Calculated properties

1. rhombohedral RuNiGe₄ (space group R3̄m), +1% biaxial strain in the (10-10) plane: r2SCAN V/N 16 Å3/atom
2. orthorhombic lithium borofluoride (LiBF₄) (space group Cmcm): SevenNet-0+D3(BJ) (machine-learned potential) V/N 11 Å3/atom; vs experimental value: LiBF4 (P3121): volume = 12.67 Å³/atom (200 K, diffraction)
3. HfPd4Te5Se5 (space group P3m1): vdW-DF-cx V/N 23 Å3/atom
4. orthorhombic Pb₃Si₅ (space group Pmm2), +2% biaxial strain in the (001) plane: PBE V/N 28 Å3/atom
5. monoclinic TiSiC₂ (space group Cm): PBEsol V/N 12 Å3/atom
6. t-tellurium: PBE+D4 V/N 33 Å3/atom; vs experimental value: volume = 33.99 Å³/atom (diffraction)
7. Zr2HfTiO8 (space group P1), +1% biaxial strain in the (100) plane: LDA V/N 11 Å3/atom
8. cubic Au₃Ga (space group Pm3̄m): r2SCAN V/N 17 Å3/atom
9. rhombohedral LaIn₂BO₆ (space group R32): SevenNet-l3i5 (machine-learned potential) V/N 13 Å3/atom
10. YSn3 (space group Fm-3m), at 2 GPa: PBEsol V/N 26 Å3/atom
11. cubic ZnCd₃Te₄ (space group P4̄3m): PET-OMat-S (machine-learned potential) V/N 35 Å3/atom
12. fcc cobalt metal: RPBE V/N 11 Å3/atom; vs experimental value: volume = 11.13 Å³/atom (diffraction)
13. wurtzite CuI (space group P63mc): GFN1-xTB (tight binding) V/N 30 Å3/atom; vs experimental value: volume = 28.51 Å³/atom (diffraction)
14. GeSi3 (space group P3m1), at 8 GPa: GFN1-xTB (tight binding) V/N 21 Å3/atom
15. D022 NbAl3 (space group I4/mmm): AM05 V/N 16 Å3/atom
16. orthorhombic Ag₂CuSn (space group Pmn2₁), -0.8% biaxial strain in the (100) plane: PBEsol V/N 17 Å3/atom
17. LaLuNi2O6 (space group Imm2), spins ferromagnetic: PBEsol V/N 11 Å3/atom
18. triclinic Mg₂Zn₂S₂SeTe (space group P1), -1% biaxial strain in the (001) plane: PBE V/N 25 Å3/atom
19. hexagonal CrPCl (space group P6̄m2), at 2 GPa: LDA V/N 18 Å3/atom
20. MnCoPd2 (space group Pmmm), +1.2% biaxial strain in the (100) plane: PBE V/N 14 Å3/atom
21. trigonal HfZr₃Nb₂N₆ (space group P3m1), +0.5% biaxial strain in the (0001) plane: PBEsol V/N 11 Å3/atom
22. cubic cobalt(II) chromite (CoCr₂O₄) (space group F4̄3m), -0.75% biaxial strain in the (111) plane: PBE V/N 10 Å3/atom; vs experimental value: unstrained CoCr2O4 (Fd-3m): volume = 10.34 Å³/atom (diffraction)
23. paraelectric LiNbO3 (space group R-3c), -0.5% biaxial strain in the (0001) plane: PET-MAD-S 1.6 (machine-learned potential) V/N 11 Å3/atom; vs experimental value: unstrained LiNbO3 (R-3c): volume = 10.29 Å³/atom (diffraction)
24. trigonal Ge₅C₃ (space group P3m1): GFN1-xTB (tight binding) V/N 15 Å3/atom